First-principles data

potassium tetrafluorogallate (KGaF4) (I-4m2) was studied in r2SCAN meta-GGA, where its lattice constant a equals 7.360 Å, its lattice constant c equals 3.456 Å, its density equals 3.279 g/cm³ and its mean distance to the nearest neighbour equals 1.950 Å.
Within rVV10, ordered Ge0.5Si0.5P (P3m1) is found to have a lattice constant a of 3.623 Å, a lattice constant c of 8.340 Å, a density of 2.849 g/cm³ and a mean distance to the nearest neighbour of 2.323 Å.
Within PBE+U, Sr2YV3O8 (P4/mmm) is found to have a lattice constant a of 3.932 Å and a lattice constant c of 11.93 Å.
Within GGA-PBE, chalcopyrite copper gallium diselenide (I-42d) (+1.5% equibiaxial strain in (001)) is found to have a lattice constant a of 5.757 Å, a lattice constant c of 11.07 Å, a density of 5.272 g/cm³, a mean distance to the nearest neighbour of 2.453 Å, a shortest distance from Se to its first shell of neighbours of 2.444 Å and a longest distance from Se to its first shell of neighbours of 2.479 Å. Measurements on unstrained CuGaSe2 (chalcopyrite, I-42d) find a = 5.618, c = 11.01 Å (298 K) and a density of 5.56 g/cm³.
Within GGA-PBEsol, CoCu2Al3 (Fmm2) (at 2.5 GPa) is found to have a lattice constant a of 4.644 Å, a lattice constant b of 8.863 Å, a lattice constant c of 7.594 Å, a density of 5.674 g/cm³, a mean distance to the nearest neighbour of 2.418 Å and a shortest distance from Co to its first shell of neighbours of 2.516 Å.
LuBaPI2 (P-6m2) (at 6 GPa) was studied in rVV10, where its lattice constant a equals 4.332 Å, its lattice constant c equals 11.16 Å, its density equals 5.465 g/cm³ and its mean distance to the nearest neighbour equals 2.997 Å.
Within GGA-PBE, BaPbTi2O6 (I4mm) (-1% biaxial strain in the (110) plane) is found to have a lattice constant a of 5.497 Å, a lattice constant c of 9.194 Å, a density of 6.410 g/cm³, a mean distance to the nearest neighbour of 2.021 Å, a shortest distance from Pb to its first shell of neighbours of 2.465 Å and a longest distance from Pb to its first shell of neighbours of 2.495 Å.
cupric oxide (CuO) (P4_2/mmc) was studied in GGA-PBE, where its lattice constant a equals 2.952 Å, its lattice constant c equals 5.160 Å, its density equals 5.873 g/cm³, its mean distance to the nearest neighbour equals 1.960 Å, its shortest distance from O to its first shell of neighbours equals 1.960 Å and its longest distance from O to its first shell of neighbours equals 1.960 Å. Experimentally, CuO (C2/c) has a density of 6.4 g/cm³ (293 to 298 K).
Within GGA-PBEsol, titanium aluminide (TiAl) (P-6m2) (-3% equibiaxial strain in (0001)) is found to have a lattice constant a of 2.759 Å, a lattice constant c of 4.692 Å, a density of 4.018 g/cm³, a mean distance to the nearest neighbour of 2.759 Å, a shortest distance from Al to its first shell of neighbours of 2.759 Å and a longest distance from Al to its first shell of neighbours of 2.836 Å. In experiments on unstrained TiAl (γ, tetragonal, P4/mmm), the density is 3.84 g/cm³.
Ca2F3Cl (R3m) (at 6 GPa) was studied in GGA-PBE, where its lattice constant a equals 3.794 Å, its lattice constant c equals 22.77 Å, its density equals 3.029 g/cm³, its mean distance to the nearest neighbour equals 2.332 Å, its shortest distance from Ca to its first shell of neighbours equals 2.226 Å and its longest distance from Ca to its first shell of neighbours equals 2.484 Å.
Within GGA-PBEsol, rhenium diboride (ReB2) (P6_3/mmc) (at 8 GPa) is found to have a lattice constant a of 2.936 Å, a lattice constant c of 13.86 Å, a density of 13.34 g/cm³, a mean distance to the nearest neighbour of 1.884 Å and a mean distance from the Re site to its 10 nearest neighbours of 2.310 Å. When ReB2 (hexagonal, P63/mmc) at ambient pressure is measured, the density is 12.68 g/cm³ (theoretical density).
ordered Ni2Ge0.5Si0.5 (P-6m2) (at 5 GPa) was studied in GGA-PBEsol, where its lattice constant a equals 3.897 Å, its lattice constant c equals 4.922 Å, its density equals 8.605 g/cm³, its mean distance to the nearest neighbour equals 2.307 Å, its shortest distance from Ge to its first shell of neighbours equals 2.250 Å and its longest distance from Ge to its first shell of neighbours equals 2.574 Å.
ZrPtSi4 (Amm2) was studied in GGA-PBEsol, where its lattice constant a equals 4.139 Å, its lattice constant b equals 3.554 Å, its lattice constant c equals 12.41 Å, its density equals 7.252 g/cm³, its mean distance to the nearest neighbour equals 2.616 Å and its shortest distance from Zr to its first shell of neighbours equals 2.779 Å.
G-phase Zr6Ni16Si7 was studied in GGA-PBE, where its lattice constant a equals 11.45 Å. Measurements on it find a = 11.423 Å (Mg6Cu16Si7 type).
MnV2O4 (Fd-3m) was studied in r2SCAN meta-GGA, where its lattice constant a equals 8.471 Å, its density equals 4.825 g/cm³ and its mean distance to the nearest neighbour equals 2.013 Å. Experimentally, it has a = 8.522 Å (cubic spinel, 298 K) and a density of 4.76 g/cm³ (cubic spinel, pycnometry).
Within r2SCAN+D3(BJ), ordered In0.75Ga0.25Te0.5Se0.5 (P3m1) (+0.8% equibiaxial strain in (0001)) is found to have a lattice constant a of 4.137 Å, a lattice constant c of 17.14 Å, a density of 5.409 g/cm³, a mean distance to the nearest neighbour of 2.691 Å, a shortest distance from Te to its first shell of neighbours of 2.801 Å and a longest distance from Te to its first shell of neighbours of 2.804 Å.
KPb2PCl2 (P-6m2) (at 4 GPa) was studied in GGA-PBEsol, where its lattice constant a equals 3.958 Å, its lattice constant c equals 11.33 Å, its density equals 5.999 g/cm³, its mean distance to the nearest neighbour equals 2.901 Å, its shortest distance from Cl to its first shell of neighbours equals 2.960 Å and its longest distance from Cl to its first shell of neighbours equals 3.100 Å.
Within GGA-PBE, bismuth nickelate (BiNiO3) (R3c) is found to have a lattice constant a of 5.510 Å, a lattice constant c of 13.42 Å, a density of 8.914 g/cm³, a mean distance to the nearest neighbour of 2.049 Å, a shortest distance from Ni to its first shell of neighbours of 1.971 Å and a longest distance from Ni to its first shell of neighbours of 2.004 Å.
ordered CsSn0.5Ge0.5Br1.5Cl1.5 (Pmmm) was studied in GGA-PBEsol, where its lattice constant a equals 5.493 Å, its lattice constant b equals 5.653 Å, its lattice constant c equals 10.70 Å, its density equals 4.015 g/cm³ and its mean distance to the nearest neighbour equals 2.926 Å.
Within GGA-PBE, ordered In0.6Al0.4As (Cm) (+3% equibiaxial strain in (100)) is found to have a lattice constant a of 14.04 Å, a lattice constant b of 4.369 Å, a lattice constant c of 10.70 Å, a density of 4.575 g/cm³, a mean distance to the nearest neighbour of 2.581 Å and a shortest distance from As to its first shell of neighbours of 2.508 Å.
Within GGA-PBE, rutile SnO2 (P42/mnm) (+2% biaxial strain in the (001) plane) is found to have a lattice constant a of 4.929 Å, a lattice constant c of 3.202 Å, a density of 6.434 g/cm³, a mean distance to the nearest neighbour of 2.091 Å, a shortest distance from Sn to its first shell of neighbours of 2.091 Å and a longest distance from Sn to its first shell of neighbours of 2.141 Å. As measured, unstrained SnO2 (cassiterite, P42/mnm) has a density of 7 g/cm³ (synthetic). As measured, unstrained SnO2 (rutile, P42/mnm) has a = 4.737, c = 3.186 Å (low temperature).
MnCoPd2 (Pmmm) (-0.5% [001] uniaxial strain) was studied in GGA-PBE, where its lattice constant a equals 2.767 Å, its lattice constant b equals 3.743 Å, its lattice constant c equals 5.435 Å, its density equals 9.638 g/cm³, its mean distance to the nearest neighbour equals 2.676 Å and its shortest distance from Mn to its first shell of neighbours equals 2.710 Å.
Within PBE+U, Ca2CrAs2O9 (P2_1/m) is found to have a lattice constant a of 8.085 Å, a lattice constant b of 5.842 Å, a lattice constant c of 8.522 Å and a β of the conventional cell of 112.3 °.
CoNi2Cu (P4mm) (-1% equibiaxial strain in (001)) was studied in GGA-PBE, where its lattice constant a equals 2.468 Å, its lattice constant c equals 7.255 Å, its density equals 9.012 g/cm³, its mean distance to the nearest neighbour equals 2.467 Å, its shortest distance from Co to its first shell of neighbours equals 2.467 Å and its longest distance from Co to its first shell of neighbours equals 2.570 Å.
ordered GaSe0.5S0.5 (P-3m1) was studied in PBE+D3(BJ), where its lattice constant a equals 3.681 Å, its lattice constant c equals 15.69 Å, its density equals 4.517 g/cm³ and its mean distance to the nearest neighbour equals 2.408 Å.
CuSbC2O6 (R-3) (at 3 GPa) was studied in GGA-PBEsol, where its lattice constant a equals 4.860 Å, its lattice constant c equals 15.70 Å, its density equals 4.735 g/cm³, its mean distance to the nearest neighbour equals 1.484 Å, its shortest distance from Sb to its first shell of neighbours equals 2.307 Å and its longest distance from Sb to its first shell of neighbours equals 2.307 Å.
3R-MoS2 (R3m) (at 0.5 GPa) was studied in PBE+D3(BJ), where its lattice constant a equals 3.148 Å, its lattice constant c equals 17.83 Å, its density equals 5.212 g/cm³, its mean distance to the nearest neighbour equals 2.397 Å, its shortest distance from Mo to its first shell of neighbours equals 2.397 Å and its longest distance from Mo to its first shell of neighbours equals 2.398 Å. In experiments on MoS2 (3-layer polytype, R3m) at ambient pressure, a = 3.17, c = 18.38 Å. In experiments on MoS2 (3R, R3m) at ambient pressure, the density is 5.0098 g/cm³ (single crystal).
Within GGA-PBE, CoNi4Si10 (C2/m) (-1.5% [010] uniaxial strain) is found to have a lattice constant a of 12.71 Å, a lattice constant b of 3.776 Å, a lattice constant c of 9.406 Å, a density of 4.836 g/cm³, a mean distance to the nearest neighbour of 2.326 Å and a shortest distance from Si to its first shell of neighbours of 2.316 Å.
GeSiCSn (Cm) was studied in GGA-PBEsol, where its lattice constant a equals 24.21 Å, its lattice constant b equals 3.167 Å, its lattice constant c equals 5.683 Å, its density equals 5.415 g/cm³, its mean distance to the nearest neighbour equals 2.155 Å and its β of the conventional cell equals 102.2 °.
Cs3Rb3O2Br2 (Fmmm) (+1.5% biaxial strain in the (001) plane) was studied in GGA-PBE, where its lattice constant a equals 11.33 Å, its lattice constant b equals 11.66 Å, its lattice constant c equals 11.72 Å, its density equals 3.635 g/cm³, its mean distance to the nearest neighbour equals 3.115 Å and its shortest distance from Br to its first shell of neighbours equals 4.064 Å.
Ga2AlP3 (P3m1) (+0.5% equibiaxial strain in (11-20)) was studied in GGA-PBE, where its lattice constant a equals 3.905 Å, its lattice constant c equals 9.581 Å, its density equals 3.417 g/cm³, its mean distance to the nearest neighbour equals 2.386 Å, its shortest distance from Ga to its first shell of neighbours equals 2.387 Å and its longest distance from Ga to its first shell of neighbours equals 2.399 Å.
CoFe (P21/m) was studied in GGA-PBEsol, where its lattice constant a equals 2.439 Å, its lattice constant b equals 3.961 Å, its lattice constant c equals 4.644 Å, its density equals 8.638 g/cm³, its mean distance to the nearest neighbour equals 2.402 Å and its β of the conventional cell equals 100.5 °. Measurements on CoFe (phase not stated) find a density of 8.3 g/cm³ (Permendur, nominal 50% Co).